r²SCAN+U, by a search for non-collinear orders predicts that hexagonal Fe4GeO8 in P-6m2 has a net moment with spins free to turn of 0.00 μB per formula unit.

DFT (r2SCAN) gives orthorhombic Mg4NiMn3O8 (100) in C222 a surface energy of 0.93 J/m².

DFT (r2SCAN) predicts that orthorhombic TaIrSi (112) in Pnma has a work function of 4.71 eV.

DFT (r2SCAN) predicts that hexagonal Ru3Pt3Ga in P63/m has a density of 15.84 g/cm³, an energy above competing phases of 44 meV/atom, a cohesive energy of 5.77 eV/atom and a states at Fermi level of 0.53 per eV per atom.

DFT (r2SCAN) gives ZrNbFe4 in F-43m a largest atomic moment of 2.50 μB, a magnetisation of 1.03 T, a size of the spin polarisation at Fermi level of 24 % and a lead of parallel spins over the best other order of 68 meV per magnetic atom.

DFT (PBEsol) predicts that rhombohedral Zr6MnRu3Al2O2 in R-3m has a formation energy of -1.20 eV per atom.

r²SCAN+rVV10 gives tetragonal MgPNS2 in I-4 a volume of 19.2 Å³ per atom.

DFT (r2SCAN) gives tetragonal Ti3OsIr in I4mm a theoretical band gap of 0.00 eV.

DFT (r2SCAN) predicts that hexagonal ZnRh2O5 in P63/mmc (remark: the magnetic order is undecided) has a magnetic moment of 0.06 μB per atom.

r²SCAN+rVV10 gives LiBiO3 in Pccn a volume of 11.6 Å³ per atom.

hybrid DFT (HSE06) predicts that CuAsTe in Pnma has a formation energy of -0.11 eV per atom.

DFT (r2SCAN) gives tetragonal Zr3Al2 in P42/mnm a density of 5.31 g/cm³, an energy above competing phases of 37 meV/atom, a cohesive energy of 5.29 eV/atom and a states at Fermi level of 0.96 per eV per atom. In the lab, it shows a density of 5.34 g/cm³ (X-ray density).

DFT (r2SCAN) gives hexagonal VN (vanadium nitride) in P-62m a bulk modulus of 306 GPa. When VN (Fm-3m) is measured, the bulk modulus is 267.7 GPa (film, from elastic constants measured by line-focus acoustic microscopy).

HSEsol predicts that monoclinic Ba2Sb2Te5 in P21/c (spin-paired calculation) has a volume of 35.4 Å³ per atom.

r²SCANh gives monoclinic TiP2TeSe5 in Cc a volume of 30.9 Å³ per atom.

DFT (r2SCAN) gives the (111) surface of arsenolite (As4O6) in Fd-3m a surface energy of 0.05 J/m².

r²SCAN+U gives triclinic Mn2MoO6 in P-1 a density of 5.00 g/cm³ and an energy above competing phases of 15 meV/atom.

DFT (r2SCAN) gives monoclinic LaRuSiO5 in P21 (spin-paired calculation) a volume of 12.0 Å³ per atom.

r²SCAN+rVV10 predicts that MgGa2TiO6 in P2/c has a magnetic moment of 0.00 μB per atom.

r²SCAN+rVV10 gives triclinic Cu2MoTe5 in P1 a density of 6.82 g/cm³, an energy above competing phases of 57 meV/atom, a cohesive energy of 3.44 eV/atom and a states at Fermi level of 0.20 per eV per atom.

DFT (r2SCAN) predicts that trigonal ScW2Re2C4 (01-12) in P-3m1 has a surface energy of 2.67 J/m².

DFT (r2SCAN) predicts that GaB in P-3 has a theoretical band gap of 0.00 eV.

r²SCAN+DMFT on the frontier bands at 600 K, paramagnetic predicts that NaBiTc2O6 in R32 (bands: r2scan, kelvin: 600) has a paramagnet's lasting local moment along one axis by DMFT on the frontier bands of 2.8 μB.

r²SCAN+rVV10 gives monoclinic RuSi2O7 in P21/c a formation energy of -2.15 eV per atom.